tetragonal Sr7PtSn8O24 (space group P4/mmm) was studied in r2SCANh, where its calculated band gap equals 2.14 eV.
TlScO2 (space group R-3m) was studied in r2SCAN+rVV10, where its calculated band gap equals 0.00 eV.
trigonal BaLuHO2 (space group P3_221) was studied in DD-r2SCANH with spin-orbit coupling, where its calculated band gap equals 6.25 eV.
Within r2SCAN+rVV10, monoclinic PtTe16S7O56 (space group Pm) is found to have a calculated band gap of 0.92 eV.
monoclinic NaCaZrNbO6 (space group P2_1) was studied in HSE, where its calculated band gap equals 4.76 eV.
Within HSE, rhombohedral Ba24Bi15O60(NO4) (space group R3m) is found to have a calculated band gap of 2.08 eV.
Within r2SCANh, cubic Ru2TiSi (space group Fm-3m) is found to have a calculated band gap of 0.64 eV. As measured, it has a band gap of 0.24 eV (polycrystal).
Within HSE, triclinic YSc22MoSe24S24 (space group P1) is found to have a calculated band gap of 1.74 eV.
Within r2SCAN+rVV10, monoclinic CdPtO2(OH)2 (space group C2/c) is found to have a calculated band gap of 2.44 eV.
Within HSE, cubic perovskite barium stannate is found to have a calculated band gap of 2.64 eV. In the lab, BaSnO3 (Pm-3m) shows a band gap of 2.99 eV (cubic perovskite, single crystal, 297 K, indirect, optical transmission).
monoclinic CsGaTe2 (space group C2/c) was studied in DD-RSH-CAM with spin-orbit coupling, where its calculated band gap equals 2.81 eV.
Within HSE, orthorhombic Si2(CN2)N2 (space group Aea2) is found to have a calculated band gap of 5.78 eV.
trigonal Ba6Ca4V6O25 (space group P-3) was studied in HSE, where its calculated band gap equals 4.05 eV.
Within HSE, orthorhombic ZnTcO3F3 (space group Pmn2_1) is found to have a calculated band gap of 3.93 eV.
Within r²SCAN, orthorhombic TiSn3O8 (space group Cmmm) is found to have a calculated band gap of 2.40 eV.
Within HSE, tetragonal Mg3BeS4 (space group I-42m) is found to have a calculated band gap of 4.51 eV.
rhombohedral TlAcS2 (space group R-3m) was studied in HSE, where its calculated band gap equals 2.85 eV.
Within HSE06+D3, hexagonal gallium telluride is found to have a calculated band gap of 0.58 eV. Experiment gives GaTe (P63/mmc) a smallest direct gap of 1.45 eV (film, optical transmission).
Cs4Na3CaSbTe3 (space group P21/m) was studied in HSE, where its calculated band gap equals 2.06 eV.
Within HSEsol, orthorhombic In16SbTe7S16 (space group Cmm2) is found to have a calculated band gap of 1.73 eV.
tetragonal yttrium dicarbide (space group I4/mmm) was studied in r²SCAN, where its calculated band gap equals 0.00 eV. When YC2 (I4/mmm) is measured, the band gap is 0 eV (CaC2 type (C11a), body-centred tetragonal, a metal, no gap).
hexagonal NaNbSe2 (space group P6_3/mmc) was studied in HSE, where its calculated band gap equals 1.00 eV.
Within r²SCAN, triclinic Y3BiO7 (space group P-1) is found to have a calculated band gap of 2.09 eV.
monoclinic Sb2SiO5 (space group C2/c) was studied in HSE, where its calculated band gap equals 4.61 eV.